| Crystal | Symmetry | System | measured | Functional | Remark | Result |
|---|---|---|---|---|---|---|
| TiIn3 | I4/mmm | - | - | GGA-PBEsol | - | DOS within ~0.2 eV of EF 0.512 states/eV per atom; average band velocity magnitude at EF 4.382 10⁵ m/s; isotropic shear modulus μ (Hill approximation) 47.51 GPa; VRH Young's modulus 120.0 GPa; C11 136.5 GPa; C12 77.51 GPa |
| rutile WO2 | P4_2/mnm, tetragonal | - | - | GGA-PBEsol | - | ρλ along the c-axis 12.59 10⁻¹⁶ Ω m² |
| RaSrSTe | R3m, rhombohedral | same cell size and shape as BaSrSTe | - | GGA-PBEsol | without LO-TO splitting | ω_max(Γ) 186 cm^-1 |
| TaIrPtNi | I-4m2 | - | - | MACE-MPA-0 (machine-learned potential) | - | volume per atom 14.6 Å³/atom |
| AsNO | I2_12_12_1, orthorhombic | same cell size and shape as PNO | - | HSE06 hybrid DFT | - | computed band gap 4.14 eV |
| stannite Ag2ZnSnS4 | - | +1% equibiaxial strain in (001) | - | BEEF-vdW | - | lowest q = 0 optical phonon frequency ν_opt (minus sign if imaginary) 43.21 cm^-1 |
| ordered HfSi0.5Ge0.5O4 | I-4m2, tetragonal | - | - | HISS | without LO-TO splitting | ω_max(Γ) 1018 cm^-1 |
| AgZn2InSe4 | I-42m, tetragonal | -3% equibiaxial strain in (001) | - | PET-OMat-S+D3(BJ) (machine-learned potential) | - | strain energy per atom 7.615 meV/atom; average in-plane stress (tensile positive) -1.669 GPa |
| Cs4BeBi2 | R-3m, rhombohedral | - | - | GGA-PBEsol | - | effective mass of electrons 0.24 mₑ |
| CaLa | P-3m1, trigonal | - | - | GGA-PBEsol | - | ab-plane ρ × λ 19.34 10⁻¹⁶ Ω m²; ρλ along the c-axis 18.89 10⁻¹⁶ Ω m² |
| Ru2IrSi3 | P4/mmm, tetragonal | - | - | GGA-PBEsol | - | C33 405.6 GPa; C44 107.0 GPa; ν (Hill average) 0.393 |
| Pt2S2ClF3 | P1, triclinic | - | - | r²SCAN+rVV10 | without LO-TO splitting | ω_max(Γ) 671 cm^-1 |
| GeZr3O8 | I-42m, tetragonal | same cell size and shape as HfZr3O8 | - | HSE06 hybrid DFT | - | computed band gap 5.58 eV |
| CaHfV2O8 | I-4m2 | - | - | r2SCAN meta-GGA | without LO-TO splitting | ω_max(Γ) 925 cm^-1 |
| ScAg2Zn3 | P6/mmm, hexagonal | same cell size and shape as ScPd2Zn3 | - | HSEsol | - | DOS within ~0.2 eV of EF 0.345 states/eV per atom |
| CaPd2Sn | R-3m, rhombohedral | ε_[1-100] = +4.5%, uniaxial | - | r2SCAN meta-GGA | - | lattice parameter a 4.730 Å; c-axis length 13.79 Å; mass per unit volume 7.172 g/cm³; mean NN distance 2.745 Å; shortest Sn–X distance (X in the first shell) 2.705 Å; d_max from Sn to its first coordination shell 2.823 Å |
| ScLiZnAl | F-43m | - | - | r2SCAN meta-GGA | - | mass per unit volume 3.741 g/cm³; mean NN distance 2.750 Å; lattice parameter a 6.351 Å; mean distance between the lithium site and the 8 closest atoms 2.750 Å |
| B1 InP | - | - | InP (F-43m): volume = 25.03 Å³/atom (diffraction) | r2SCAN meta-GGA | - | volume per atom 20.7 Å³/atom |
| BaLaCoS4 | I4mm, tetragonal | - | - | r2SCAN meta-GGA | without LO-TO splitting | ω_max(Γ) 414 cm^-1 |
| SnPbGe3Si3 | Pm, monoclinic | - | - | GGA-PBEsol | without LO-TO splitting | ω_max(Γ) 386 cm^-1 |
| CsAlS2 | Ama2, orthorhombic | - | - | EV93 | - | effective mass of electrons 0.44 mₑ |
| Sc4PN3 | Pm-3m | - | - | PET-OMat-S (machine-learned potential) | - | volume per atom 13.5 Å³/atom |
| AsSb3Se4Te2 | Pm, monoclinic | - | - | r²SCAN+D3(BJ) | - | mass per unit volume 5.947 g/cm³; mean NN distance 2.709 Å; lattice parameter a 7.111 Å; unit-cell parameter b 4.029 Å; c-axis length 10.12 Å; interaxial angle β in the conventional cell 103.1 deg |
| SiC | Cmmm, orthorhombic | -0.8% equibiaxial strain in (001) | - | r²SCAN+D3(BJ) | - | strain energy per atom 1.738 meV/atom; average in-plane stress (tensile positive) -2.421 GPa |
| CrF4 | P2_1/c, monoclinic | - | - | PBEsol+SOC | - | largest on-site spin moment 1.909 μ_B; highest atom-resolved orbital moment mL in absolute value 0.050 μ_B |
| Cs2KTl3I6 | Cm, monoclinic | - | - | LAK | doubtful: it includes the strain energy of another functional's geometry | formation energy referenced to the R3m phases of KTlI2 and CsTlI2 4.253 meV/atom |
| Si5GeP6 | Cm, monoclinic | - | - | HSE06+D3(BJ) | - | computed band gap 0.54 eV |
| YPdAu4 | R3m, rhombohedral | - | - | optB86b-vdW | - | volume per atom 18.9 Å³/atom |
| Cs | R-3m | - | - | GGA-PBEsol | - | ab-plane ρ × λ 29.84 10⁻¹⁶ Ω m²; ρλ along the c-axis 28.81 10⁻¹⁶ Ω m² |
| MnCo2Al | Fm-3m | +0.8% biaxial strain in the (001) plane | - | r2SCAN meta-GGA | without LO-TO splitting | ω_max(Γ) 355 cm^-1 |
| TiAl2 | Cmcm | - | - | r2SCAN meta-GGA | - | formation energy per atom -0.38 eV atom⁻¹ |
| AgSbSn | Pmc2_1, orthorhombic | - | - | GGA-PBEsol | - | volume per atom 23.9 Å³/atom |